Calculated properties

[optB88-vdW] Hf2Se3S, sheet (remark: doubtful): IP = 6.0 eV
[DFT (PBEsol)] ScAlO3 (space group R3c), (11-20) slab, d_slab = 10.1 Å: surface energy σ = 1.6 J/m2
[SCAN] wurtzite Si0.5Ge0.5 (space group P63mc), (10-10) slab, 13.6 Å film with H-terminated surfaces: E_vac − E_CBM = 3.6 eV
[PET-MAD-S 1.6 (machine-learned potential)] TiVS4 (space group P-3m1), neutral titanium vacancy defect (Va_{Ti}), 24-atom supercell at -2.4% equibiaxial strain parallel to (0001), pure elements as reservoirs (remark: doubtful: it includes the strain energy of another functional's geometry): formation energy = 7.4 eV
[rev-vdW-DF2] Pd2Te2SeS (space group Pm), Cl substituting for Se, 1 in 4: density of states within about 0.4 eV of the Fermi energy = 0.447 states/eV per atom
[DFT (PBEsol)] rock-salt ZrC (space group Fm-3m), (001) surface, 4.7 Å film: surface energy σ = 1.9 J/m2 [measured: ZrC (Fm-3m): mean surface energy = 0.9 J/m²]
[DFT-LDA] SnSiS2Se2, 2D sheet (remark: doubtful: the cell and its end members may not have kept one structure): mixing energy relative to isostructural SiSSe and SnSSe sheets = 43.38 meV per atom
[HSE06 hybrid DFT] BP (space group P63/mmc), 2D sheet, 5-layer slab: E_vac − E_CBM = 5.1 eV
[optB88-vdW] ordered Zr0.5Ti0.5Si2 (space group Amm2): density of states within about 0.2 eV of the Fermi energy = 0.224 states/eV per atom
[MACE-MPA-0 (machine-learned potential)] GaAlO3 (space group R3c), In substituting for Ga, 1 in 8: ΔE_sub = 1.3 eV
[DFT (PBE)] NaCdO2 (space group R-3m), manganese-on-cadmium substitution (MnCd), x_Mn = 25% (remark: doubtful): density of states within about 0.4 eV of the Fermi energy = 0.444 states/eV per atom, degree of spin polarisation around E_F = 52.28 %
[HSE06@PBE] AlTaO4 (space group I41md), (110) slab, d_slab = 9.2 Å: theoretical direct gap E_g,dir = 5.002 eV
[r2SCAN+D3(BJ)] hcp Ag (space group P63/mmc), (0001) surface, 11.8 Å film: density of states within about 0.2 eV of the Fermi energy = 0.274 states/eV per atom
[HSE06@PBE] fluorite-type SrF2, (111) slab, d_slab = 6.6 Å: E_vac − E_CBM = 1.1 eV
[PBE+D3(BJ)] BiTaS2Se2 (space group Cm), 2D sheet, 1 layer thick (remark: doubtful): work function = 5.6 eV
[DFT (PBEsol)] Al3As2Bi (space group I-4m2), (100) slab, d_slab = 4.2 Å: average nearest-neighbor distance ⟨d_NN⟩ = 2.455 angstrom, slab thickness between the outermost nuclei = 3.892 angstrom, minimum atomic pair distance r_min = 2.393 angstrom
[DFT (PBEsol)] SrCaH4, (010) film, about 14 Å thick (on the ordered crystal's own axes), with Br for the outermost H: separation of the outermost nuclei along the surface normal = 14.46 angstrom, separation between a replacement atom and the closest atom in the rest of the thin film = 2.937 angstrom
[PBE+D3] Cd3HgZn2Te6 (space group P1): directional harmonic mean hole mass ⟨1/m_h*⟩⁻¹ = 0.127 m_e
[PET-OMat-S (machine-learned potential)] MgCd2ZnTe3S (space group P1): Voigt–Reuss–Hill shear modulus = 16.15 GPa, E_Hill = 42.73 GPa, maximum zone-centre phonon frequency ω_max of the modelled cell = 309.6 cm⁻¹, mixing energy relative to MgCd2ZnTe4 and MgCd2ZnS4 in the I-4 structure = 18.86 meV per atom, Poisson's ratio (Voigt–Reuss–Hill average) = 0.323, polycrystalline longitudinal sound velocity = 3.564 km s⁻¹
[rev-vdW-DF2] monoclinic CrCl3: maximum atom-resolved spin moment = 2.842 μ_B [measured: CrCl3 (hexagonal): ordered moment = 2.7 μB (for Cr, neutron diffraction)]
[DFT (PBEsol)] Zn2SeTe (space group R3m), (11-20) surface, 4.1 Å film: IP = 5.6 eV
[rev-vdW-DF2] GeBi2Se2Te2 (space group R3m), sheet, 2 layers (remark: doubtful): work function = 5.3 eV
[DFT-LDA] Mo3ReS8 (space group Pmm2), arsenic-on-sulfur substitution (AsS) (site 3 of 4), x_As = 3.12% (remark: doubtful: the average over energy may be far from the value at the Fermi level itself, and can even change the other way): density of states within about 0.4 eV of the Fermi energy = 0.250 states/eV per atom
[optB88-vdW] Ir2B3 (space group C2/m), (100) surface, 5.2 Å film: density of states within about 0.2 eV of the Fermi energy = 0.287 states/eV per atom
[DFT (PBEsol)] zinc blende CdO, (110) slab, d_slab = 5.4 Å: E_vac − E_CBM = 4.8 eV
[TPSS] ordered Ge0.5Si0.5O2 (space group Cmmm), (100) slab, d_slab = 12.3 Å (remark: doubtful: it includes the strain energy of another functional's geometry): surface energy σ = 1.1 J/m2
[DFT (PBE)] Ag2Co2AlGaO6 (space group Pmm2) (remark: not the ground state): formation enthalpy = -1.1 eV atom⁻¹
[DFT-LDA] ordered In0.4Ga0.6P (space group R3m), (11-20) slab, d_slab = 5.9 Å: E_vac − E_CBM = 5.0 eV
[DFT (PBEsol)] Bi2V2O7Cl (space group P1), two widely spaced dopants: M_tot per cell = 2 μ_B, maximum atom-resolved spin moment = 0.618 μ_B, pair interaction energy E_int (negative values indicate attraction) = -0.408 eV
[SCAN] WSSe (space group R3m): theoretical band-gap energy = 1.0 eV [measured: WSSe (R3m): optical gap = 1.84 eV (film, 1 layer, photoluminescence band centre)]
[r2SCAN+D3(BJ)] ordered W0.25Mo0.75S2 (space group Imm2), iron-on-molybdenum substitution (FeMo) (site 1 of 2), 1 in every 6 substituted: theoretical energy gap between occupied and unoccupied states = 0.000 eV
[AM05] GeSi5 (space group P3m1), neutral silicon vacancy defect (VSi) (site 4 of 5), 24-atom supercell, Ge-rich conditions (remark: doubtful: it includes the strain energy of another functional's geometry): formation energy = 3.1 eV